DFT results

[revPBE] Sc2InAl3N6 (Amm2, no. 38), neutral V_{Sc} center (site 1 of 2), 24-atom supercell (remark: doubtful: the moment doesn't fit the electron count, so bands are partly filled on this k-mesh): theoretical largest eigenvalue gap in the neighborhood of the Fermi level = 1.824 eV, theoretical HOMO-LUMO energy gap ΔE_HL = 0.000 eV
[GGA-PBEsol] ordered Mg0.5Zn0.5O (P3m1, no. 156), Mn_{Zn} center, 1/9 substitution: total spin magnetic moment of the cell = 5.001 μB, maximum spin magnetic moment on a single atom = 4.305 μB
[LDA] InGaO3 (R3c, no. 161), P_{In} center, 1/8 substitution: cell parameter a = 5.223 Å, unit-cell edge length c = 13.67 Å, ⟨d⟩ from the doped site to its 6 NNs = 2.061 Å, relative variation of the volume per atom = 0.194 %
[r²SCAN] Nb2Cd3Sb4 (P-43m, no. 215): formation enthalpy = 0.20 eV per atom
[vdW-DF-cx] ordered RuP0.5As0.5 (010) surface (Pmc21, no. 26), 6.5-Å-thick slab (remark: doubtful: it includes the strain energy of another functional's geometry): E_surf = 2.43 J/m²
[HSE06] monoclinic hafnium oxide: theoretical largest eigenvalue gap in the neighborhood of the Fermi level = 5.563 eV, theoretical HOMO-LUMO energy gap ΔE_HL = 5.563 eV [measured: band gap = 6.0 eV (monoclinic, approximate)]
[GGA-PBE] Zr4Co4BiSb3 (P-43m, no. 215): cell parameter a = 6.128 Å
[LDA] Ru3Ni (110) surface (Cmc21, no. 36), 4.5-Å-thick slab: DOS near E_F (about ±0.2 eV) = 1.626 states/eV per atom
[GGA-PBEsol] W2AlN (10-10) surface (P63/mmc, no. 194), 4.9-Å-thick slab (remark: doubtful: it includes the strain energy of another functional's geometry): E_surf = 2.31 J/m²
[SevenNet-0+D3(BJ) (machine-learned potential)] BiSbTe3 (Cm, no. 8), neutral V_{Bi} center (site 2 of 3), pure-element reservoirs, 40-atom supercell: energy of formation = 1.39 eV
[GGA-PBEsol] ZrTiO4 (I-4m2), (100) surface, 5.8 Å film: ionization potential = 6.66 eV
[GGA-PBE] LiH2N (P42/ncm, no. 138), Mn_{Li} center, dopant: Mn, 12.5% (remark: doubtful: the moment doesn't fit the electron count, so bands are partly filled on this k-mesh): total spin magnetic moment of the cell = 4.13 μB, maximum spin magnetic moment on a single atom = 3.731 μB
[PET-MAD-S 1.6 (machine-learned potential)] SnSi5Ge6 (Pm, no. 6), neutral Si_{Ge} center (site 6 of 6), pure-element reservoirs, 24-atom supercell: energy of formation = 0.02 eV
[GGA-PBE] KLaRu2O6 (Amm2, no. 38), Ta_{Ru} center, 1/6 substitution (remark: doubtful): total spin magnetic moment of the cell = 0.009 μB, maximum spin magnetic moment on a single atom = 0.006 μB
[r²SCAN] Sr-122 (SrFe2As2) (I4/mmm, no. 139), (101) facet, 11.1-Å-thick slab (remark: doubtful): work function Φ = 4.37 eV
[PBE0@PBE] B1 aluminum nitride: theoretical largest eigenvalue gap in the neighborhood of the Fermi level = 6.495 eV, theoretical HOMO-LUMO energy gap ΔE_HL = 6.495 eV [measured: AlN (P63mc): band gap = 6.1 eV]
[GGA-PBEsol] lutetium nickel borocarbide (LuNi2B2C) (I4/mmm, no. 139), (100) facet, 6.9-Å-thick slab: DOS near E_F (about ±0.2 eV) = 0.506 states/eV per atom
[r2SCAN+D3(BJ)] 3R-indium monoselenide, two-dimensional (2D) nanosheet, 1L: energy of cleavage = 0.25 J/m²
[MACE-MPA-0 (machine-learned potential)] PtRhCo4Ni2Al8 (I4/mmm): bulk elastic modulus = 188 GPa
[GGA-PBE] PdSeS (P21/c), (010) surface, 8.6 Å film (remark: doubtful: it includes the strain energy of another functional's geometry): E_surf = 0.48 J/m²
[rSCAN] NiAuSn2 (P-3m1), (10-10) surface, 10.8 Å film: theoretical energy band gap = 0.00 eV
[LDA] HfZr2CN2 (110) surface (I4mm, no. 107), 6.9-Å-thick slab (remark: doubtful: it includes the strain energy of another functional's geometry): E_surf = 1.96 J/m²
[HSE06] chalcopyrite cadmium germanium arsenide (110) surface (I-42d, no. 122), 4.3-Å-thick slab: ionization potential = 5.72 eV
[GGA-PBE] Mn2FeCo3Ni6 (Pmm2, no. 25), Li_{Ni} center (site 5 of 6), dopant: Li, 16.7%: cell parameter a = 3.601 Å, cell parameter along the b axis = 3.518 Å, unit-cell edge length c = 10.73 Å, ⟨d⟩ from the doped site to its 12 NNs = 2.535 Å, relative variation of the volume per atom = 0.873 %
[LDA] GaAlO3 (R3c, no. 161): theoretical energy band gap = 4.16 eV [measured: GaAlO3 (alloy, R-3c): band gap = 6.45 eV (film, XPS energy-loss onset)]
[GGA-PBE] ordered Ga0.2Al0.8P (100) surface (I-4, no. 82), 8.6-Å-thick slab: ionization potential = 5.54 eV
[GGA-PBE] CsVBr3 (11-20) surface (P63/mmc, no. 194), 11.2-Å-thick slab (remark: not the ground state; doubtful: it includes the strain energy of another functional's geometry): E_surf = 0.17 J/m²
[LDA] Sr2HfTiO6 (I4/m) (remark: doubtful): effective mass of electrons = 0.78 m_0
[PBE+D3(BJ)] Ca2H2ClBr (P4mm, no. 99), Se_{Cl} center, 1/4 substitution: cell parameter a = 3.841 Å, unit-cell edge length c = 7.167 Å, ⟨d⟩ from the doped site to its 8 NNs = 2.913 Å, relative variation of the volume per atom = 0.687 %
[r²SCAN] Ca3ZnCu2O6 (P2/m, no. 10): DOS near E_F (about ±0.4 eV) = 0.143 states/eV per atom
[GGA-PBEsol] ordered Hf0.6Zr0.4C (010) surface (Immm, no. 71), 4.6-Å-thick slab: theoretical energy band gap = 0.00 eV
[GGA-PBEsol] CsRbSnBr6 (F-43m), neutral Sn vacancy, 36-atom cell: mean outward NN displacement Δr around the defect = -0.133 Å, maximum atomic displacement in the host lattice = 0.759 Å